DFT results

[PBEsol] SnSb₂Te₄, 2D form, uniaxially strained in-plane by +1.5%, normal to a shortest lattice vector: conduction band minimum below the vacuum level = 4.40 eV
[PET-OMAD-S (machine-learned potential)] rhombohedral Si₅C₄Ge in #160, under 5 GPa pressure: mean atomic volume = 11.8 Å^3/atom
[PBEsol] tetragonal PbGeTi₂O₆ in #123: density = 6.707 g/cm3, mean NN distance = 2.087 Å, unit cell dimension a = 3.881 Å, c-axis lattice parameter = 7.752 Å, average nearest-neighbor distance at the 6-coordinate Ti site = 1.940 Å
[PBEsol] monoclinic La₂LuAlO₆ in #12, uniaxially strained by -3.6% along [010]: mean atomic volume = 12.4 Å^3/atom
[PBE] monoclinic Ge₂Si₃ in #12: calculated bandgap energy = 0.52 eV
[SevenNet-l3i5 (machine-learned potential)] Ga2AlAsSb2 in P3m1, +1% biaxial strain in the (0001) plane: mean atomic volume = 28.2 Å^3/atom
[Stillinger-Weber (force field)] orthorhombic Hg₅Se₄Te in #44 (remark: without LO-TO splitting): ω_max(Γ) = 214 1/cm
[PBE] Ga4P2AsSb in Amm2, -3% uniaxial strain along [100]: strain energy E_s = 7.587 meV atom⁻¹, axial stress under uniaxial loading (tensile positive) = -3.450 GPa
[PBEsol] monoclinic In₂GaN₃ in #8, under biaxial strain of -1.5% in the (010) plane, other dimensions fixed: mean NN distance = 2.011 Å, smallest first-neighbour distance of indium = 2.097 Å, longest In bond length in the first coordination shell = 2.166 Å
[GFN1-xTB (tight binding)] Al6P5As in P-4m2: mean atomic volume = 21.5 Å^3/atom
[PBEsol] monoclinic B₃PAsSb in #8 (remark: doubtful): average ε_∞ = 10.55, isotropically averaged refractive index n(λ → ∞) = 3.248
[MS2] NbMoN2 in P-6m2: density of electronic states g(E) within roughly 0.2 eV on either side of the Fermi level = 0.467 states/eV per atom, mean carrier speed at the Fermi energy = 4.666 10⁵ m/s
[rev-vdW-DF2] monoclinic W₂Sn₂S₅Se₃ in #8: unit cell dimension a = 24.07 Å, unit-cell edge length b = 3.490 Å, c-axis lattice parameter = 6.720 Å, density = 6.106 g/cm3, mean NN distance = 2.476 Å, β (conventional cell) = 105.0 °
[PBE] cubic Au₄InAs in #216 (remark: doubtful): density of electronic states g(E) within roughly 0.2 eV on either side of the Fermi level = 0.381 states/eV per atom
[PBE+D3] rhombohedral LiAsO₃ in #160: mean atomic volume = 13.7 Å^3/atom; vs observed: LiAsO3 (R-3): volume 9.48 Å³/atom (diffraction)
[PBE] fluorite-type NiSi₂, +1.5% equibiaxial strain in (111): unit cell dimension a = 5.477 Å, density = 4.646 g/cm3, mean NN distance = 2.351 Å, smallest first-neighbour distance of nickel = 2.351 Å, longest Ni bond length in the first coordination shell = 2.379 Å, perpendicular strain ε_⊥ along the (111) normal = -1.207 %; vs observed: unstrained NiSi2 (cubic, Fm-3m): a = 5.416 Å, density 4.89 g/cm³